DFT results

## ordered KBr0.75Cl0.25 (Im-3m, #229), neutral point defect K_i, 32-atom cell
PBEsol results
greatest distance moved by any host atom: 0.959 Å

## WMoTe4 (P-6m2), Sb substituting for Te (next to 3 Mo), 1 in 16
rev-vdW-DF2 results
energy of substitution: 1.10 eV

## zincblende gallium monophosphide (F-43m, #216), (110) facet, 11.7 Å film
MS2 results
conduction band minimum below the vacuum level: 4.19 eV
experiment: electron affinity 3.45 eV (single crystal, (110) face, cleaved surface, approximate preliminary value, photoemission)

## ε-indium(II) selenide, isolated sheet, 1 layer
LDA results
ionization potential: 6.23 eV

## orthorhombic diantimony triselenide (Pnma, #62)
PBE0 results
calculated widest DOS gap near the Fermi level EF: 1.975 eV
calculated HOMO-LUMO gap: 1.975 eV
experiment: band gap 1.2 eV (orthorhombic)

## Si3N4, (0001) film, about 7 Å thick, with As for the outermost N
LDA results
calculated min. direct gap: 1.134 eV

## BiSb3Te6 (Pm, #6), isolated sheet, 1 layer
HSE06 results
ionization potential: 5.27 eV

## Rb2S3 (dirubidium trisulfide) (Cmc2_1, #36), (100) facet, 11.0 Å film
PBEsol results
conduction band minimum below the vacuum level: 3.14 eV

## η-AuSn4 (Ccce), (001) surface, 6.5 Å film
PBEsol results
E_surf: 0.58 J/m2

## SrAgAs (P6_3/mmc, #194), point defect Cd_Ag, 1 in 8
PBE results
remark: doubtful: it includes the strain energy of another functional's geometry
energy of substitution: 0.73 eV

## NiFe (C2/m)
PET-OMat-S (machine-learned potential) results
ΔHf: -0.03 eV/atom

## ordered InP0.2As0.8 (R3m, #160)
r2SCAN+rVV10 results
remark: doubtful: it includes the strain energy of another functional's geometry
ΔHf: -0.35 eV/atom

## Y5In3O12 (P1, #1)
r2SCAN results
enthalpy of mixing ΔH_mix from the Pbcn end members In2O3 and Y2O3: 2.379 meV per atom

## ordered Cd0.5Zn0.5O (Pmn2_1, #31), (100) facet, 5.1 Å film
PBEsol results
ionization potential: 5.81 eV

## Pt2Pd2GeSn (Pmmm), In substituting for Pd, 25% In
r2SCAN results
density of states within about 0.4 eV of the Fermi energy: 0.364 states/eV per atom

## VSiC2 (R3m, #160), (11-20) facet, 4.6 Å film
PET-OMat-S (machine-learned potential) results
E_surf: 2.06 J/m2

## BiSbSe2Te (R3m, #160), isolated sheet, 3 layers
r2SCAN+D3(BJ) results
ionization potential: 5.55 eV

## CoNi2Al3 (P4/mmm, #123)
LDA results
density of states within about 0.2 eV of the Fermi energy: 0.494 states/eV per atom

## Mg2ZnSi2 (P2/c, #13)
PET-OMAD-S (machine-learned potential) results
ΔHf: 0.05 eV/atom

## TaNb3 (Fm-3m)
PBE results
density of states within about 0.2 eV of the Fermi energy: 1.451 states/eV per atom
mean magnitude of the group velocity on the Fermi surface: 5.388 10⁵ m/s

## Na4TiSnO6 (C2, #5)
PBEsol results
electron band mass: 0.77 m_0

## ordered Ta0.5Nb0.5P2 (Cm, #8), point defect Sn_Nb, 1 in 6
r2SCAN results
calculated HOMO-LUMO gap: 0.000 eV

## L12 Fe3Pd, (111) facet, 6.5 Å film
PBE results
E_surf: 1.84 J/m2

## Te4Se5 (P1, #1)
r2SCAN results
remark: doubtful
hole conductivity effective mass (directional harmonic mean): 0.299 m_0

## SiO2 (silicon(IV) oxide) (Pna2_1, #33), (100) facet, 10.2 Å film
MACE-MPA-0 (machine-learned potential) results
E_surf: 1.81 J/m2
experiment: SiO2 (amorphous): mean surface energy 0.259 J/m² (296 K, surface enthalpy, dried precipitated silica gel, heat of solution calorimetry)

## ordered MoS0.75SeTe0.25 (P3m1, #156), neutral point defect Mo_S (site 1 of 3), 36-atom cell
rev-vdW-DF2 results
mean radial displacement of the defect's first coordination shell (positive outward): -0.234 Å
greatest distance moved by any host atom: 0.324 Å

## Au (gold) (I4/mmm, #139)
EAM (force field) results
atomic volume: 16.9 Å³ per atom
experiment: Au (Fm-3m): volume 16.88 Å³/atom (293 K, diffraction)

## ordered Sb2Se2.5S0.5 (Pmn2_1, #31)
PBE+D3(BJ) results
hole conductivity effective mass (directional harmonic mean): 0.974 m_0
enthalpy of mixing ΔH_mix from the Pnma end members Sb2Se3 and Sb2S3: 3.586 meV per atom

## MnFe2 (P-3m1)
PBEsol results
lattice constant a: 3.942 Å
lattice constant c: 2.382 Å
volumetric mass density: 8.633 g cm⁻³
mean distance to the closest neighbouring atom: 2.382 Å
closest atom–atom distance: 2.382 Å

## KO3Br (R3m, #160)
PBEsol results
lattice constant a: 5.924 Å
lattice constant c: 8.278 Å
volumetric mass density: 3.307 g cm⁻³
mean distance to the closest neighbouring atom: 1.908 Å
closest atom–atom distance: 1.675 Å
experiment: a = 6.015, c = 8.142 Å (KBrO3 type), density 3.32 g/cm³ (rhombohedral, single crystal)

## HgIn2Te4 (I-42m)
WC results
atomic volume: 34.4 Å³ per atom
experiment: HgIn2Te4 (I-4): volume 33.81 Å³/atom (diffraction)

## MgZnO2 (P4/mmm), (110) surface, 10.6 Å film
PBEsol results
ionization potential: 4.56 eV